DFT results

| compound | symmetry | theory | remark | result | experiment |
|---|---|---|---|---|---|
| CrCo2Ni | R-3m | r2SCAN | - | volume 11.1 Å³ per atom | - |
| herbertsmithite (Cu$_{3}$Zn(OH)$_{6}$Cl$_{2}$) | - | r²SCAN+U | - | principal component of the electric field gradient at the copper site -15.8 ×10²¹ V/m²; Cu-site field-gradient asymmetry parameter 0.10; magnitude of C$_{Q}$(Cu) 84.3 MHz; frequency of the uppermost Cu NQR line 42.2 MHz; principal component of the electric field gradient at the zinc site -3.34 ×10²¹ V/m²; Zn-site field-gradient asymmetry parameter 0.05 | - |
| Na3Tm2BiSe6 | C2/m | r²SCAN+rVV10 | 4f levels left out | calculated electronic band gap 2.87 eV | - |
| Li$_{11}$Nb$_{12}$O$_{36}$ | P1, no. 1 | r2SCAN | - | C$_{11}$ 192 GPa; C$_{12}$ 71.7 GPa; C$_{13}$ 51.2 GPa; C$_{22}$ 227 GPa; C$_{23}$ 70.1 GPa; C$_{33}$ 198 GPa | - |
| La$_{2}$Rh$_{2}$AsPO$_{2}$ | P4mm, no. 99 | r2SCAN | - | principal component of the electric field gradient at the phosphorus site -2.36 ×10²¹ V/m²; P-site field-gradient asymmetry parameter 0.00; principal component of the electric field gradient at the oxygen site 0.96 ×10²¹ V/m²; O-site field-gradient asymmetry parameter 0.07; magnitude of C$_{Q}$(O) 0.592 MHz; frequency of the uppermost O NQR line 0.177 MHz | - |
| CsLiNbF6 | P312 | r2SCAN | - | total magnetic moment per atom 0.11 μB/atom | - |
| Sr2CaWO6 | C2/m | r2SCAN | - | calculated E$_{g}$^dir (with SOC) 3.52 eV | Sr2CaWO6 (P21/c): optical gap 3.6 eV (at room temperature, from the onset of optical absorption) |
| Sr$_{2}$EuV$_{2}$O$_{8}$ | R-3m, no. 166 | r2SCAN | - | ⟨V$_{Bader}$⟩(Sr) 16.1 Å3; ⟨V$_{Bader}$⟩(Eu) 18.2 Å3; ⟨V$_{Bader}$⟩(V) 7.3 Å3; ⟨V$_{Bader}$⟩(O) 14.6 Å3 | - |
| MnRh4CuAl2 | P4/mmm | r2SCAN | - | Mn 3d electron count per atom (filled states) 5.5; manganese 3d band centre (filled states only, Fermi level at zero) -2.87 eV; Rh 4d electron count per atom (filled states) 8.5; rhodium 4d band centre (filled states only, Fermi level at zero) -2.66 eV; Cu 3d electron count per atom (filled states) 9.7; copper 3d band centre (filled states only, Fermi level at zero) -2.37 eV | - |
| Hf$_{2}$Ni$_{9}$Ge | P4/mmm, no. 123 | r2SCAN | - | bulk modulus B$_{0}$ 203 GPa | - |
| RuIn$_{3}$ | P4$_{2}$/mnm, no. 136 | r2SCAN | - | heat of formation -0.24 eV per atom | - |
| NbV$_{2}$Pt$_{8}$ | C2/m, no. 12 | r2SCAN | - | Nb 4d partial density of states at the Fermi level per eV per Nb atom 0.59; V 3d partial density of states at the Fermi level per eV per V atom 1.72; Pt 5d partial density of states at the Fermi level per eV per Pt atom 0.47 | - |
| Ba$_{2}$In$_{2}$Sn$_{3}$ | C2/m, no. 12 | r2SCAN | - | calculated electronic band gap 0.00 eV | - |
| Mg$_{4}$Ga$_{2}$Al$_{5}$ | P2/m, no. 10 | r2SCAN | - | unscreened plasma frequency 7.45 eV; root-mean-square Fermi velocity 10.2 ×10⁵ m/s; ρλ 9.62 ×10⁻¹⁶ Ω m²; smallest principal plasma frequency 7.13 eV; Drude plasma energy (maximum over directions) 7.63 eV; ρ$_{0λ}$ along the best axis 9.08 ×10⁻¹⁶ Ω m² | - |
| LiLu(CN$_{2}$)$_{2}$ | Pbcn, no. 60 | HSE06 | - | calculated min. direct gap 4.95 eV; calculated E$_{gap}$ with SO coupling 4.89 eV | - |
| La$_{3}$Ni$_{2}$PdSn$_{3}$ | P-62m, no. 189 | r2SCAN | - | DOS at E$_{F}$ 0.30 per eV per atom | - |
| Ba2PtHfO6 | Fm-3m | r2SCAN | - | O 2p electron count per atom (filled states) 5.1; occupied O 2p band centre relative to the VBM -2.89 eV | - |
| Mg3NiIn | Pmma | r2SCAN | - | unscreened plasma frequency 5.11 eV; root-mean-square Fermi velocity 7.59 ×10⁵ m/s; ρλ 15.5 ×10⁻¹⁶ Ω m²; smallest principal plasma frequency 4.32 eV; Drude plasma energy (maximum over directions) 5.51 eV; ρ$_{0λ}$ along the best axis 13.7 ×10⁻¹⁶ Ω m² | - |
| V$_{3}$Cr$_{3}$Mn$_{2}$ | Pmmm, no. 47 | r2SCAN | - | interband ε$_{2}$ at 3 eV 25; interband ε$_{2}$ at 5 eV 12 | - |
| AgCu$_{2}$SnTe$_{4}$ | I-42m, no. 121 | r²SCAN+rVV10 | - | DOS at E$_{F}$ 0.45 per eV per atom | - |
| Ca$_{3}$Pm$_{2}$UAs$_{6}$ | C2/m, no. 12 | r²SCAN+rVV10 | - | hole eff. mass (13° from bc-plane normal) 0.59 m₀; hole effective mass along [010] 1.2 m₀; m$_{h}$* (13° from c) 1.6 m₀ | - |
| CmCr$_{2}$B$_{6}$ | Immm, no. 71 | r2SCAN | - | CIELAB lightness 74; colour parameter a* 1; yellowness (b*) 2; chroma (C*$_{ab}$) 2 | - |
| YAuGa | P-6m2, no. 187 | r2SCAN | - | bare conduction-electron plasma energy E$_{p}$ 3.93 eV; lowest unscreened intraband plasma energy over electric-field directions 3.72 eV; energy of the lowest-lying plasmon 12.79 eV; solar absorptance of an opaque sample 45 %; visible light transmittance of a 10 nm film 29 %; width of the photon-energy range with hyperbolic dispersion 0.00 eV | - |
| AgPb(BF$_{4}$)F$_{2}$ | P1, no. 1 | r²SCAN+rVV10 | - | distance between the nearest boron and fluorine atoms 1.39 Å; distance between the nearest silver and fluorine atoms 2.22 Å; distance between the nearest lead and fluorine atoms 2.33 Å | - |